* Nd₂W₂O₉ (space group P1̄, no. 2): MACE-MPA-0+D3(BJ) (machine-learned potential) (remark: without LO-TO splitting) highest Γ-point phonon frequency 869 cm-1
* BaPdZnGa (space group Cm, no. 8): DFT (LDA) N(E) within ~0.4 eV of EF 0.608 states/eV per atom
* CdZn7Se2Te6 (space group Pmm2), +0.8% biaxial strain in the (010) plane: DFT (r2SCAN) distance from Cd to its farthest first-shell neighbor 2.791 Å, strain perpendicular to the (010) plane -0.564 %
* ZrScAg₈ (space group P4/m, no. 83): hybrid DFT (HSE06) (remark: without LO-TO splitting) highest Γ-point phonon frequency 208 cm-1
* Cu₂NiSiS₃Te (space group Cm, no. 8): HISS atomic volume 20 A^3/atom
* MgCd₃S₂Se₂ (space group R3m, no. 160): SG4 softest optical mode frequency at q = 0 (negative if unstable) 28.75 cm-1
* MgCdHgZnTe₄ (space group Pm, no. 6): DFT (r2SCAN) formation energy -0.6 eV per atom
* SrIn2O4 (space group Pnma): DD-r²SCANH theoretical energy band gap 4.5 eV; vs measured: band gap 3.8 eV (orthorhombic, powder, UV-vis diffuse reflectance)
* In2Al5P7 (space group R3m): DFT (r2SCAN) theoretical min. direct gap 2.438 eV
* YAuTe₂ (space group R3̄m, no. 166): EV93 average electronic part of the relative permittivity 7.266, directionally averaged long-wavelength refractive index 2.696
* Ca4AsPF2 (space group Pmm2): DFT-PBEsol isotropic aggregate VP 5.796 km/s, S-wave velocity of the polycrystalline material 3.297 km/s, θD from elastic constants 393.9 K
* ordered Al₀.₂₅Ga₀.₇₅P (space group Amm2, no. 38): DFT (r2SCAN) D_calc 3.490 g/cm^3, average nearest-neighbor distance 2.345 Å, unit-cell edge length a 3.869 Å, unit cell dimension b 9.436 Å, lattice constant c 9.385 Å, average distance d_avg from Al to the 4 nearest atoms 2.367 Å
* PbSnSSe (space group P2/m, no. 10): hybrid DFT (HSE06) theoretical min. direct gap 0.151 eV
* Ru2B3 (space group P63/mmc): DFT-PBEsol formation energy -0.4 eV per atom
* CuPSe (space group Pmn2₁, no. 31): vdW-DF2 atomic volume 21 A^3/atom
* Mo₂Ru₂CoIrSi₆ (space group Fmm2, no. 42): BEEF-vdW formation energy -0.3 eV per atom
* Ti₃NbCo₄Ni₂Al₂ (space group Cm, no. 8): SG4 atomic volume 13 A^3/atom
* ordered Ge₀.₅Si₀.₅O₂ (space group P222₁, no. 17): DFT-PBEsol theoretical min. direct gap 4.501 eV
* Au5In (space group C2/m): DFT (r2SCAN) (remark: without LO-TO splitting) highest Γ-point phonon frequency 140 cm-1
* tetragonal PTO (space group P4mm, no. 99), +2.4% shear strain between [100] and [001]: PBE0-1/3 theoretical min. direct gap 5.246 eV
* Pb6HgSe7 (space group I4/mmm): DFT-PBEsol theoretical energy band gap 0.0 eV
* niobium monoboride (space group Pnma, no. 62): PET-OMAD-S (machine-learned potential) atomic volume 11 A^3/atom; vs measured: NbB (Cmcm): volume 11.39 Å³/atom (diffraction)
* yttrium orthovanadate (space group I4₁/amd, no. 141), -4.5% biaxial strain in the (001) plane: CHGNet 0.3.0 (machine-learned potential) E_strained − E_unstrained 37.62 meV atom⁻¹, mean in-plane stress σ∥ (positive = tensile) -10.32 GPa
* Cs₂TaSI₅ (space group I4mm, no. 107): DFT (r2SCAN) (remark: doubtful) effective mass of electrons 1.01 m0